r2SCAN meta-GGA predicts that Pd3Ge (I-4, No. 82) has a mass density of 10.81 g/cm3, a signed distance to the hull of all other phases (positive above) of 14 meV/atom, a cohesive energy of 4.47 eV/atom and an electronic DOS g(E_F) of 0.46 per eV per atom.
HSE06 hybrid DFT gives Ba2TbSbO6 (Fm-3m, No. 225) (remark: 4f moments left out) a magnetic moment of 0.00 Bohr magnetons per atom.
r²SCAN+D4 predicts that ordered Ge0.5Si0.5H3Br (Pmc21, No. 26) has a mass density of 2.51 g/cm3.
GGA-PBE predicts that orthorhombic perovskite barium uranate(IV) has a magnetic moment of 0.40 Bohr magnetons per atom.
GGA-PBE gives Sr2Pd3O8 (R-3m, No. 166) a mean atomic volume of 14.4 Å³/atom.
GGA-PBE gives CrTiN2 (Pmm2, No. 25) a mean atomic volume of 8.8 Å³/atom.
GGA-PBE predicts that dicesium sulfide (Fm-3m, No. 225) has an E_form of -1.03 eV/atom. Measurements on Cs2S (Pnma) find a formation enthalpy of -360 kJ/mol (298 K).
r²SCAN+U predicts that Fe2B3O6(OH)2 (Cm, No. 8) has an E_form of -2.00 eV/atom.
r2SCAN meta-GGA predicts that gamma-magnesium orthogermanate has an incompressibility of 177 GPa. Experimentally, it has a bulk modulus of 179 GPa (spinel, single crystal, 298 K, adiabatic).
r2SCAN meta-GGA gives LiThFeH5 (C2221, No. 20) a magnetic moment of 0.00 Bohr magnetons per atom.
r2SCAN meta-GGA predicts that Ba3ReO2N3 (C2/m, No. 12) has a mass density of 6.73 g/cm3, a signed distance to the hull of all other phases (positive above) of -102 meV/atom and a cohesive energy of 5.46 eV/atom.
r²SCAN+U predicts that SrMn3O4 (Pmmm, No. 47) has an E_form of -2.21 eV/atom.
r2SCAN meta-GGA predicts that BeCoO2 (I-42d, No. 122) has a mean atomic volume of 8.9 Å³/atom.
GGA-PBE gives Fe3Pd (Pm-3n, No. 223) a mean atomic volume of 13.1 Å³/atom. Measurements on Fe3Pd (Pm-3m) find a volume of 13.91 Å³/atom (diffraction).
r²SCAN+rVV10 gives InAlPoTe4 (I-4, No. 82) a mass density of 6.03 g/cm3, a signed distance to the hull of all other phases (positive above) of -26 meV/atom and a cohesive energy of 3.06 eV/atom.
GGA-PBE gives ScTaFe4 (F-43m) a mean atomic volume of 13.6 Å³/atom.